Benchmark for fluorite-type AuAl2

Volume: calculated: PBE+D3 17.81 Å³/atom; optPBE-vdW 18.68 Å³/atom; PBEsol 18.03 Å³/atom; LDA 17.66 Å³/atom; revTPSS 18.05 Å³/atom; optB86b-vdW 18.27 Å³/atom; PBE 18.53 Å³/atom; RPBE 18.98 Å³/atom; PET-OMat-S (machine-learned potential) 18.46 Å³/atom; SOGGA 17.88 Å³/atom; MS2 18.13 Å³/atom; r²SCAN 18.09 Å³/atom; PBE+D3(BJ) 17.93 Å³/atom; HSE06 18.15 Å³/atom | expt.: 18.00 Å³/atom (diffraction)
Formation energy: calculated: MACE-MPA-0 (machine-learned potential) -0.431 eV/atom; MS2 -0.444 eV/atom; PET-OMAD-S (machine-learned potential) -0.441 eV/atom; optPBE-vdW -0.455 eV/atom; PBE+D3(BJ) -0.396 eV/atom; LDA -0.501 eV/atom; SevenNet-l3i5 (machine-learned potential) -0.444 eV/atom; HSE06 -0.459 eV/atom; PET-OMat-S (machine-learned potential) -0.438 eV/atom; PBEsol+D3(BJ) -0.411 eV/atom; the RPA on formation and cohesion (on PBEsol's orbitals) -0.45 eV/atom; r²SCAN -0.483 eV/atom; PBEsol -0.46 eV/atom; PBE -0.434 eV/atom | expt.: -30.2 kcal/mol, or -0.437 eV/atom (formation enthalpy, 298 K)
Density: calculated: r²SCAN 7.68 g/cm³; LDA 7.89 g/cm³; revTPSS 7.7 g/cm³; PBEsol 7.71 g/cm³; PBE 7.496 g/cm³ | expt.: 7.71 g/cm³ (fcc, X-ray density from lattice constant); 7.5 g/cm³ (C1)
Superconducting temperature: calculated: PBEsol + spin-orbit coupling 0 K; r²SCAN 0 K | expt.: 0.1598 K (mean over fixed-point devices, magnetic susceptibility); 0.145 K (nominal value, inductive); 0.1627 K
Debye temperature: calculated: r²SCAN+D4 310.7 K; PET-MAD-S 1.6 (machine-learned potential) 285.6 K; optB88-vdW 282.9 K; SevenNet-0 (machine-learned potential) 198.3 K; r²SCAN 309.6 K; SevenNet-l3i5 (machine-learned potential) 213.2 K; PET-OMat-S (machine-learned potential) 85.08 K; PBEsol 297 K; LDA 306.6 K; WC 285.9 K; PBEsol+D3(BJ) 299.4 K; PBE 285.5 K; PET-OMAD-S (machine-learned potential) 276.7 K; r²SCAN+D3(BJ) 311.4 K | expt.: 192 K (from 197Au recoil-free fraction, Mössbauer recoil-free fraction); 297 K (CaF2 type, calorimetric, from 1.4-4.2 K heat capacity, low-temperature calorimetry)
Melting point: calculated: r²SCAN 1417 K; PBEsol 1210 K | expt.: 1060 °C, or 1333 K (CaF2 type); 1061 °C, or 1334 K (congruent, Smith thermal analysis)